Q: What does r2SCAN meta-GGA give for rhombohedral intermetallic BaNiCu2 (R3m, rhombohedral)?
A: The lattice constant a is 4.196 Å and the lattice constant c is 16.14 Å.

Q: What does DFT (PBEsol) give for hexagonal intermetallic ZrMn6Sn6 (P6/mmm, hexagonal)?
A: The lattice constant a is 5.322 Å and the lattice constant c is 8.823 Å.
Experimentally, it has a = 5.462, c = 8.992 Å (300 K, neutron powder diffraction).

Q: What does r2SCAN meta-GGA give for As incorporated on the O sublattice (next to 2 Mo and 1 Zn) in hexagonal zinc molybdenum oxide Zn2Mo3O8 (P63mc, hexagonal) (substitution level 1/16) (remark: doubtful: the cells may differ in a second way, such as a distortion that only some of them made, so their differences needn't come from the stated change)?
A: The lattice constant a is 5.821 Å and the lattice constant c is 10.23 Å.

Task: estimate the r2SCAN meta-GGA result for Co incorporated on the Cr sublattice (site 1 of 2) in rhombohedral hafnium niobium chromium nitride HfNb2Cr2N5 (R3m, rhombohedral) (substitution level 1/8).
Answer: lattice constant a 3.083 Å, lattice constant c 37.46 Å, mean distance from the doped site to its 6 nearest neighbours 2.205 Å and change in volume per atom 0.522 %

Task: estimate the DFT (PBEsol) result for hexagonal intermetallic Sc3Ti3FeBi2 (P-62m, hexagonal).
Answer: lattice constant a 7.375 Å, lattice constant c 3.841 Å, density 6.905 g/cm³, mean distance to the nearest neighbour 2.707 Å and mean distance from Bi to its 9 nearest neighbours 2.997 Å

Q: What does HSE06 hybrid DFT give for MgZnS2 (Pnma)?
A: The lattice constant a is 6.366 Å, the lattice constant b is 3.673 Å, the lattice constant c is 13.81 Å, the density is 3.164 g/cm³, the mean distance to the nearest neighbour is 2.367 Å and the shortest distance between two atoms is 2.301 Å.

Task: estimate the r2SCAN meta-GGA result for tetragonal intermetallic Nb5Pd4Au (P4/mmm, tetragonal).
Answer: lattice constant a 2.811 Å, lattice constant c 20.69 Å, density 11.04 g/cm³, mean distance to the nearest neighbour 2.811 Å and shortest distance between two atoms 2.811 Å

Q: What does r2SCAN meta-GGA give for B substituting for N (site 2 of 3) in Ti2W3N5 (P-6m2) (1 in 20)?
A: The lattice constant a is 2.873 Å, the lattice constant c is 14.04 Å, the mean distance from the doped site to its 6 nearest neighbours is 2.182 Å and the change in volume per atom is 0.802 %.

Task: estimate the r2SCAN meta-GGA result for triclinic magnesium bismuth oxide MgBi4O8 (P-1, triclinic).
Answer: lattice constant a 6.262 Å, lattice constant b 6.269 Å and lattice constant c 6.453 Å

Q: What does r2SCAN meta-GGA give for Pb incorporated on the Sb sublattice in rhombohedral Cs3SbTe3 (R3m, rhombohedral) (substitution level 1/4)?
A: The lattice constant a is 12.29 Å, the lattice constant c is 7.845 Å, the mean distance from the doped site to its 3 nearest neighbours is 2.892 Å and the change in volume per atom is 0.755 %.

Task: estimate the r2SCAN meta-GGA result for Zr incorporated on the Ti sublattice in tetragonal intermetallic TiV5W2 (I4/mmm, tetragonal) (substitution level 1/4).
Answer: lattice constant a 6.143 Å, lattice constant c 6.117 Å, mean distance from the doped site to its 8 nearest neighbours 2.699 Å and change in volume per atom 0.961 %

Q: What does HSE06 hybrid DFT give for Li incorporated on the Ge sublattice in thortveitite-type Sc2Ge2O7 (substitution level 1/6)?
A: The lattice constant a is 6.501 Å, the lattice constant b is 8.866 Å, the lattice constant c is 4.925 Å, the mean distance from the doped site to its 4 nearest neighbours is 1.974 Å and the change in volume per atom is 1.055 %.

Q: What does DFT (PBEsol) give for Mn substituting for Fe in Ru4FeAl3 (P4/mmm) (1 in 4)?
A: The lattice constant a is 4.177 Å, the lattice constant c is 5.939 Å, the mean distance from the doped site to its 8 nearest neighbours is 2.558 Å and the change in volume per atom is 0.071 %.

Q: What does r2SCAN meta-GGA give for monoclinic magnesium cadmium zinc sulfide Mg3CdZn2S6 (Cm, monoclinic)?
A: The lattice constant a is 13.12 Å, the lattice constant b is 3.953 Å and the lattice constant c is 11.25 Å.

Q: What does r2SCAN meta-GGA give for Nb incorporated on the In sublattice in chalcopyrite AgInSe2 (I-42d, tetragonal) (substitution level 1/8)?
A: The lattice constant a is 6.136 Å, the lattice constant c is 11.88 Å, the mean distance from the doped site to its 4 nearest neighbours is 2.533 Å and the change in volume per atom is -0.392 %.

Task: estimate the r²SCAN+rVV10 result for I incorporated on the Se sublattice in hexagonal W3Se2Te4 (P-6m2, hexagonal) (substitution level 1/8).
Answer: lattice constant a 3.472 Å, lattice constant c 21.61 Å, mean distance from the doped site to its 3 nearest neighbours 2.793 Å and change in volume per atom 1.557 %

Task: estimate the r2SCAN meta-GGA result for Bi incorporated on the Rh sublattice in rhombohedral zinc rhodium fluoride ZnRhF6 (R-3, rhombohedral) (substitution level 1/4).
Answer: lattice constant a 5.031 Å, lattice constant c 14.21 Å, mean distance from the doped site to its 6 nearest neighbours 2.228 Å and change in volume per atom 6.229 %

Q: What does r²SCAN+D3(BJ) give for Sb substituting for S (site 1 of 4) in Nb2MoVS8 (P-6m2) (3.12% Sb)?
A: The lattice constant a is 3.243 Å, the lattice constant c is 24.79 Å, the mean distance from the doped site to its 3 nearest neighbours is 2.928 Å and the change in volume per atom is 0.787 %.

Q: What does r2SCAN meta-GGA give for monoclinic intermetallic Y3RhNi (P21/m, monoclinic)?
A: The lattice constant a is 7.392 Å, the lattice constant b is 3.974 Å, the lattice constant c is 8.288 Å, the density is 6.180 g/cm³, the mean distance to the nearest neighbour is 2.799 Å and the β of the conventional cell is 109.0 °.

Task: estimate the HSE06 hybrid DFT result for triclinic Rb2Cd2OSe2 (P-1, triclinic).
Answer: lattice constant a 13.30 Å, lattice constant b 4.309 Å, lattice constant c 7.935 Å, density 4.871 g/cm³, mean distance to the nearest neighbour 2.533 Å and mean distance from Se to its 3 nearest neighbours 2.720 Å

Q: What does r2SCAN meta-GGA give for Al incorporated on the Cd sublattice (site 2 of 3) in monoclinic magnesium cadmium zinc selenide Mg2Cd3ZnSe6 (Cm, monoclinic) (substitution level 1/9)?
A: The lattice constant a is 15.60 Å, the lattice constant b is 4.256 Å, the lattice constant c is 10.07 Å, the mean distance from the doped site to its 4 nearest neighbours is 2.439 Å and the change in volume per atom is -0.231 %.

Q: What does r2SCAN meta-GGA give for orthorhombic Si6CGe5 (C222, orthorhombic)?
A: The lattice constant a is 5.345 Å, the lattice constant b is 15.97 Å and the lattice constant c is 5.348 Å.

Q: What does HSE06 hybrid DFT give for Ca2ScOsO6 (P21/c) (remark: not the ground state)?
A: The lattice constant a is 5.448 Å, the lattice constant b is 5.604 Å, the lattice constant c is 9.493 Å, the density is 5.744 g/cm³, the mean distance to the nearest neighbour is 2.044 Å and the β of the conventional cell is 124.9 °.

Task: estimate the r2SCAN meta-GGA result for Bi substituting for Mg in MgGeP2 (I-42d) (1 in 10).
Answer: lattice constant a 5.866 Å, lattice constant c 10.41 Å, mean distance from the doped site to its 4 nearest neighbours 2.767 Å and change in volume per atom 1.538 %

Q: What does HSE06 hybrid DFT give for monoclinic Be5Zn5S8Te2 (Cm, monoclinic)?
A: The lattice constant a is 26.84 Å, the lattice constant b is 3.726 Å and the lattice constant c is 7.505 Å.

Q: What does r2SCAN meta-GGA give for N incorporated on the S sublattice (site 1 of 2) in hexagonal potassium sulfide KS (P-62m, hexagonal) (substitution level 1/18)?
A: The lattice constant a is 8.462 Å, the lattice constant c is 5.813 Å, the mean distance from the doped site to its nearest neighbour is 1.678 Å and the change in volume per atom is -1.538 %.

Task: estimate the r2SCAN meta-GGA result for In incorporated on the Au sublattice in rhombohedral intermetallic Y2Rh3Au (R-3m, rhombohedral) (substitution level 1/4).
Answer: lattice constant a 5.450 Å, lattice constant c 12.91 Å, mean distance from the doped site to its 6 nearest neighbours 2.658 Å and change in volume per atom 1.099 %

Task: estimate the r2SCAN meta-GGA result for Cu incorporated on the Au sublattice in cubic intermetallic Hf3Au2Al (Fd-3m, cubic) (substitution level 1/8).
Answer: lattice constant a 12.19 Å, mean distance from the doped site to its 12 nearest neighbours 2.846 Å and change in volume per atom -1.271 %

Task: estimate the r²SCAN+D3(BJ) result for rhombohedral ScHCl (R-3m, rhombohedral).
Answer: lattice constant a 3.467 Å and lattice constant c 26.30 Å

Q: What does r2SCAN meta-GGA give for Au incorporated on the Ir sublattice (site 1 of 2) in hexagonal intermetallic Ru3Ir2 (P-6m2, hexagonal) (x_Au = 25%)?
A: The lattice constant a is 2.726 Å, the lattice constant c is 21.93 Å, the mean distance from the doped site to its 12 nearest neighbours is 2.805 Å and the change in volume per atom is 2.466 %.

Q: What does rVV10 give for Ta incorporated on the W sublattice (site 1 of 2) in monoclinic tungsten vanadium tin sulfide W2VSnS8 (Cm, monoclinic) (substitution level 1/4)?
A: The lattice constant a is 24.88 Å, the lattice constant b is 3.330 Å, the lattice constant c is 6.002 Å, the mean distance from the doped site to its 6 nearest neighbours is 2.502 Å and the change in volume per atom is 1.292 %.

Task: estimate the r2SCAN meta-GGA result for Ga incorporated on the Mg sublattice in chalcopyrite MgSiP2 (I-42d, tetragonal) (substitution level 1/16).
Answer: lattice constant a 5.710 Å, lattice constant c 10.18 Å, mean distance from the doped site to its 4 nearest neighbours 2.455 Å and change in volume per atom -0.502 %